First-principles data

V2Se2S [C2/m, No. 12] / r²SCAN / maximum magnetic moment on an individual atom: 1.90 μB / saturation magnetic polarisation Js: 0.00 T / absolute value of the spin polarization at EF: 0.0 % / energetic preference for ferromagnetism over the lowest-lying alternative ordering: -15 meV per magnetic atom
spinel Co3O4 / PBE / maximum magnetic moment on an individual atom: 2.13 μB / saturation magnetic polarisation Js: 0.00 T / energetic preference for ferromagnetism over the lowest-lying alternative ordering: -30 meV per magnetic atom [experiment: ordered moment 3.26 μB (spinel, powder, for Co, 4.2 K, neutron diffraction)]
CrAt3 [R-3, No. 148] / r²SCAN+rVV10 / maximum magnetic moment on an individual atom: 3.23 μB / saturation magnetic polarisation Js: 0.24 T / energetic preference for ferromagnetism over the lowest-lying alternative ordering: 8 meV per magnetic atom
CrTiO3 [P2/m, No. 10] / r²SCAN+U / maximum magnetic moment on an individual atom: 2.95 μB / saturation magnetic polarisation Js: 0.00 T / energetic preference for ferromagnetism over the lowest-lying alternative ordering: -222 meV per magnetic atom
Li3Mn2NiP3 [P4/nmm] / r²SCAN / maximum magnetic moment on an individual atom: 3.51 μB / saturation magnetic polarisation Js: 0.00 T / absolute value of the spin polarization at EF: 0.0 % / energetic preference for ferromagnetism over the lowest-lying alternative ordering: -413 meV per magnetic atom
CaMn2Bi2 [P21/m] / r²SCAN / maximum magnetic moment on an individual atom: 4.36 μB / saturation magnetic polarisation Js: 0.00 T / energetic preference for ferromagnetism over the lowest-lying alternative ordering: -127 meV per magnetic atom [experiment: CaMn2Bi2 (trigonal CaAl2Si2-type, P-3m1): ordered moment 3.85 μB (for Mn, neutron diffraction)]
MnNbO4 [C2/m, No. 12] / r²SCAN+U / maximum magnetic moment on an individual atom: 3.33 μB / saturation magnetic polarisation Js: 0.00 T / energetic preference for ferromagnetism over the lowest-lying alternative ordering: -2.3 meV per magnetic atom
RbMnO2 [Cmcm, No. 63] / r²SCAN+rVV10 / maximum magnetic moment on an individual atom: 3.06 μB / saturation magnetic polarisation Js: 0.00 T / energetic preference for ferromagnetism over the lowest-lying alternative ordering: -78.5 meV per magnetic atom
Cr2S3 [Fddd, No. 70] / r²SCAN / maximum magnetic moment on an individual atom: 2.74 μB / saturation magnetic polarisation Js: 0.00 T / energetic preference for ferromagnetism over the lowest-lying alternative ordering: -12 meV per magnetic atom [experiment: Cr2S3 (hexagonal): ordered moment 2.1 μB (for Cr, neutron diffraction)]
βII-Li2MnSiO4 / PBE / maximum magnetic moment on an individual atom: 3.93 μB / saturation magnetic polarisation Js: 0.00 T / energetic preference for ferromagnetism over the lowest-lying alternative ordering: -13 meV per magnetic atom
Cs2MnPdBr6 [Fm-3m] / r²SCAN+U+rVV10 / maximum magnetic moment on an individual atom: 4.37 μB / saturation magnetic polarisation Js: 0.12 T / energetic preference for ferromagnetism over the lowest-lying alternative ordering: 26 meV per magnetic atom
Eu2Si4N7 [F-43m, No. 216] / PBE / maximum magnetic moment on an individual atom: 6.72 μB / saturation magnetic polarisation Js: 0.95 T / absolute value of the spin polarization at EF: 100 % / energetic preference for ferromagnetism over the lowest-lying alternative ordering: 15 meV per magnetic atom